{"formula": "MgMnSe2", "sg": "P4/nmm", "case": "4 + 4 superlattice", "xc": "MVS", "remark": "not the ground state", "highest spin moment of any atom [μB]": 4.516}
{"formula": "Y2FeAu", "sg": "P4/mmm", "xc": "r2SCAN+SOC", "remark": "doubtful", "highest spin moment of any atom [μB]": 2.214}
{"formula": "FeSrO₂", "sg": "Cmcm", "xc": "r2SCAN meta-GGA", "highest spin moment of any atom [μB]": 3.470, "observed": "FeSrO2 (P4/mmm): ordered moment 3.6 μB (for Fe, at 10 K, by neutron diffraction, on a powder)"}
{"formula": "GdRbSeS", "sg": "P2/m", "xc": "PBEsol+SOC", "highest spin moment of any atom [μB]": 6.734, "maximum on-site orbital magnetic moment (absolute value) [μB]": 0.035}
{"formula": "MnSe", "sg": "P6₃/mmc", "xc": "HSE06 hybrid DFT", "remark": "not the ground state", "highest spin moment of any atom [μB]": 4.443}
{"formula": "CdMnCs₂Br₆", "sg": "P-6m2", "case": "2:2 superlattice", "xc": "LDA+SOC", "remark": "not the ground state", "highest spin moment of any atom [μB]": 4.336, "maximum on-site orbital magnetic moment (absolute value) [μB]": 0.015}
{"formula": "MnCuNaTeSe", "sg": "P3m1", "case": "1:1 superlattice", "xc": "vdW-DF-C09", "highest spin moment of any atom [μB]": 4.384}
{"formula": "PtMnSe₂S₂", "sg": "Cm", "case": "1:1 superlattice", "xc": "HSE06 hybrid DFT", "highest spin moment of any atom [μB]": 3.686}